{"compound": "Ta-Ru-Rh compound TaRuRh2", "space_group": "P4/mmm", "system": "Ir(Ru), 1 in 8", "method": "PBEsol", "electronic density of states near the Fermi level (within about 0.4 eV) [states/eV per atom]": 0.739}
{"compound": "Ni2AlP (nickel aluminum phosphide)", "space_group": "P21/c", "method": "HISS", "electronic density of states near the Fermi level (within about 0.4 eV) [states/eV per atom]": 0.201}
{"compound": "Ti5NbAl2C4", "space_group": "P-3m1", "system": "Pb substituting for Al, 25% Pb", "method": "LDA", "electronic density of states near the Fermi level (within about 0.4 eV) [states/eV per atom]": 0.353}
{"compound": "Mg-Gd-Ag compound Mg2GdAg", "space_group": "I4/mmm", "method": "OFR2", "electronic density of states near the Fermi level (within about 0.4 eV) [states/eV per atom]": 0.628, "highest spin magnetic moment among all atomic sites [Bohr magnetons]": 6.830}
{"compound": "ordered Hf0.5Zr0.5Se0.5Te1.5", "space_group": "Cm", "method": "HSEsol", "electronic density of states near the Fermi level (within about 0.4 eV) [states/eV per atom]": 0.125}
{"compound": "V-W compound V2W", "space_group": "C2/m", "method": "HSE06", "electronic density of states near the Fermi level (within about 0.4 eV) [states/eV per atom]": 0.829}
{"compound": "Sr-Pd-In compound SrPd4In", "space_group": "F-43m", "system": "Cu(Pd), 1 in 16", "method": "PBEsol", "electronic density of states near the Fermi level (within about 0.4 eV) [states/eV per atom]": 0.429}
{"compound": "CaTi2O4 (calcium titanium oxide)", "space_group": "Cmcm", "system": "Mo(Ti), 1 in 12", "method": "r2SCAN+rVV10", "electronic density of states near the Fermi level (within about 0.4 eV) [states/eV per atom]": 0.284, "M_tot per cell [Bohr magnetons]": 0.013, "highest spin magnetic moment among all atomic sites [Bohr magnetons]": 1.045}
{"compound": "L21 AlFeCo2", "method": "HISS", "electronic density of states near the Fermi level (within about 0.4 eV) [states/eV per atom]": 0.371, "spin polarisation in the vicinity of the Fermi level [%]": -38.37, "highest spin magnetic moment among all atomic sites [Bohr magnetons]": 3.223, "measured": "CoFe0.5Al0.5 (Pm-3m): ordered moment = 2.68 μB (film, 10 nm, for Fe, 300 K, XMCD sum rules)"}
{"compound": "Ti-Ir-Rh-In compound Ti3Ir2RhIn3", "space_group": "P-62m", "method": "LDA", "remark": "doubtful: the average over energy may be far from the value at the Fermi level itself, and can even change the other way", "electronic density of states near the Fermi level (within about 0.4 eV) [states/eV per atom]": 0.668}
{"compound": "TiNbW4N6", "space_group": "Pmm2", "system": "neutral W vacancy (site 1 of 2), 48-atom cell", "method": "AM05", "electronic density of states near the Fermi level (within about 0.4 eV) [states/eV per atom]": 0.312}
{"compound": "Ti-Co compound TiCo3", "space_group": "C2/m", "method": "PBEsol", "electronic density of states near the Fermi level (within about 0.4 eV) [states/eV per atom]": 1.279, "spin polarisation in the vicinity of the Fermi level [%]": -46.76, "highest spin magnetic moment among all atomic sites [Bohr magnetons]": 1.062}
{"compound": "BaSrCaTcO6", "space_group": "I-4", "method": "r²SCAN", "electronic density of states near the Fermi level (within about 0.4 eV) [states/eV per atom]": 0.560, "ΔE_mix vs. I4/m Ba2CaTcO6 and I4/m Sr2CaTcO6 [meV atom⁻¹]": 8.054}
{"compound": "Ba2Mg3AlGe4", "space_group": "P-4m2", "system": "As substituting for Ge (site 1 of 3), 25% As", "method": "PBEsol", "electronic density of states near the Fermi level (within about 0.4 eV) [states/eV per atom]": 0.235}
{"compound": "Ta-V-Ru compound Ta2VRu5", "space_group": "Pbam", "system": "neutral Ta(V), 32-atom cell", "method": "r²SCAN", "electronic density of states near the Fermi level (within about 0.4 eV) [states/eV per atom]": 0.487}
{"compound": "Nb2HfSi2C5", "space_group": "Cm", "system": "vanadium on the Nb site (site 1 of 2), 1 in 6", "method": "SCAN+rVV10", "electronic density of states near the Fermi level (within about 0.4 eV) [states/eV per atom]": 0.323}
{"compound": "ordered Ba2C2Br0.5Cl0.5", "space_group": "C2", "method": "LDA", "remark": "doubtful: the average over energy may be far from the value at the Fermi level itself, and can even change the other way", "electronic density of states near the Fermi level (within about 0.4 eV) [states/eV per atom]": 0.362}
{"compound": "Ba2MgPtO6 (barium magnesium platinum oxide)", "space_group": "Fm-3m", "method": "HSE06", "electronic density of states near the Fermi level (within about 0.4 eV) [states/eV per atom]": 0.572}
{"compound": "Ta-Ni compound TaNi5", "space_group": "F-43m", "system": "neutral V(Ni) (16-fold site), 24-atom cell", "method": "LDA", "electronic density of states near the Fermi level (within about 0.4 eV) [states/eV per atom]": 0.891}
{"compound": "AuCu6Sn5", "space_group": "Pm", "method": "HSE06", "electronic density of states near the Fermi level (within about 0.4 eV) [states/eV per atom]": 0.309}
{"compound": "Pt7NiSi8 (platinum nickel silicide)", "space_group": "Pm", "system": "Ga(Pt) (site 7 of 7), 1 in 14", "method": "r²SCAN", "electronic density of states near the Fermi level (within about 0.4 eV) [states/eV per atom]": 0.290}
{"compound": "gamma-CuTi-type AgTi", "method": "mBEEF", "electronic density of states near the Fermi level (within about 0.4 eV) [states/eV per atom]": 0.525}
{"compound": "SrLa2InN (strontium lanthanum indium nitride)", "space_group": "P4/mmm", "system": "neutral V(N), 30-atom cell", "method": "r2SCAN+D3(BJ)-ATM", "electronic density of states near the Fermi level (within about 0.4 eV) [states/eV per atom]": 0.553}
{"compound": "V4C2Si", "space_group": "Cmcm", "system": "Sb(Si), 1 in 6", "method": "r2SCAN+D3(BJ)", "electronic density of states near the Fermi level (within about 0.4 eV) [states/eV per atom]": 0.581}